DFT results

Within r2SCAN, MgInBr3 (Pnma) is found to have a formation energy of -1.44 eV atom⁻¹.

Ba2RuPbS6 (P4/mmm) (at 2 GPa) was studied in r2SCAN, where its electronic density of states near the Fermi level (within about 0.2 eV) equals 0.374 states/eV per atom and its maximum local spin moment equals 1.988 μB.

Within r2SCAN, monoclinic WAg2Ni2 (C2/m) (-1% biaxial strain parallel to (001)) is found to have a distance from tungsten to the furthest atom in its first coordination sphere of 3.106 Å.

cubic Rb3RhH6 (Fm-3m) was studied in AM05, where its electron band mass equals 0.52 m_e.

Within MS-PBEl, trigonal PtSnMoSe6 (P3m1) is found to have an electronic density of states near the Fermi level (within about 0.2 eV) of 0.173 states/eV per atom.

Ti2Sn (P63/mmc) (+3% uniaxial strain along [11-20], other dimensions held) was studied in rMS-RPBEl, where its electronic density of states near the Fermi level (within about 0.2 eV) equals 0.584 states/eV per atom.

orthorhombic La4Ir3Ge (Pmm2) (at 4.5 GPa) was studied in r2SCAN, where its distance from germanium to the furthest atom in its first coordination sphere equals 2.585 Å and its volumetric change equals -4.592 %.

Within r2SCAN, rhombohedral Pb4SnS2Se3 (R-3m) (-1% biaxial strain parallel to (0001)) is found to have an out-of-plane strain normal to (0001) of 1.022 %.

When YCl3 (C2/m) is measured, the volume is 31.05 Å³/atom (diffraction). YCl3 (Pmmn) was studied in HSE06, where its mean atomic volume equals 31.9 Å3/atom.

Within r²SCAN+D3(BJ), monoclinic HfZr2PtTe8 (P2/m) is found to have a mean atomic volume of 29.7 Å3/atom.

Within r2SCAN, VC (P-6m2) is found to have an incompressibility of 288 GPa.

Within HSE12, cubic MgMnF6 (Fm-3m) (AFM ↑↑↓↓) is found to have a maximum local spin moment of 2.521 μB.

In experiments on CdSe (wurtzite, P63mc), the band gap is 1.75 eV (298 K). Within r2SCAN, hexagonal CdSe (P63/mmc) is found to have a theoretical minimum direct band gap of 0.547 eV.

Cs2TiCl4IBr (I4mm) was studied in HSE06 (remark: doubtful: it includes the strain energy of another functional's geometry), where its formation energy equals -1.83 eV atom⁻¹.

Within PET-MAD-S 1.6 (machine-learned potential), orthorhombic ZnCd3SeTe3 (Amm2) is found to have a GH of 15.90 GPa, a Young's modulus E in the Hill approximation of 42.34 GPa, a Hill-averaged Poisson ratio of 0.332, an aggregate compressional wave velocity VP of 3.350 km s⁻¹, a vt (polycrystal) of 1.681 km s⁻¹ and a θD from elastic constants of 177.0 K.

monoclinic C5H10N2O2 (C2/c) was studied in HSE06+D3, where its mean atomic volume equals 7.5 Å3/atom.

Within PET-OMat-S (machine-learned potential), orthorhombic NiCoSn8 (C222) (remark: without LO-TO splitting) is found to have a highest Γ-point phonon frequency of 180 1/cm.

Within AM05, YRh2GaPb (P4/nmm) is found to have an electronic density of states near the Fermi level (within about 0.2 eV) of 0.637 states/eV per atom.

B1 YAs was studied in LDA, where its incompressibility equals 91 GPa.

Ba2Pd4Zn3Ga (P-4m2) was studied in SevenNet-0 (machine-learned potential), where its mean atomic volume equals 21.9 Å3/atom.

orthorhombic MnO3Cl (Cmc21) (at 6 GPa) was studied in HSE06+D3, where its mean atomic volume equals 14.1 Å3/atom.

Co2Zn2AlSn (Amm2) was studied in MACE-MPA-0 (machine-learned potential), where its incompressibility equals 108 GPa.

Within MACE-MPA-0 (machine-learned potential), hexagonal Hf2Rh2GaAl (P-6m2) is found to have a lowest q = 0 optical phonon frequency ν_opt (minus sign if imaginary) of 52.63 1/cm.

trigonal GaAl2As3 (P3m1) (+2.4% biaxial strain parallel to (0001)) was studied in GFN1-xTB (tight binding), where its E_strain equals 9.504 meV atom⁻¹ and its average in-plane stress (tensile positive) equals 2.715 GPa.

Within PBEsol+DMFT, monoclinic LaFeC2 (Cc) (at the lattice parameters of CeFeC2) is found to have a theoretical band gap of 0.00 eV.

GaBN2 (Pmma) was studied in PBE0@PBE, where its theoretical band gap equals 4.39 eV.

orthorhombic Ti2Ru7 (Fmmm) (uniaxial [001] strain of +0.5%) was studied in PBEsol, where its theoretical band gap equals 0.00 eV.

Within PBEsol, Cd2SnO4 (Pbam) is found to have a formation energy of -1.41 eV atom⁻¹.

Within MS-PBEl, tetragonal Fe2Co4AlIn (P4/nmm) is found to have an electronic density of states near the Fermi level (within about 0.4 eV) of 0.490 states/eV per atom, a DOS spin polarization near EF of -10.96 % and a maximum local spin moment of 2.905 μB.

Within HSE06, tetragonal Ag4CuAuTa2Te8 (I-4m2) is found to have a theoretical minimum direct band gap of 2.025 eV.

hexagonal SrNiPdGe (P-6m2) was studied in SevenNet-0 (machine-learned potential), where its incompressibility equals 64 GPa.

CaMgC2N4 (R-3m) was studied in WC, where its electron band mass equals 0.81 m_e.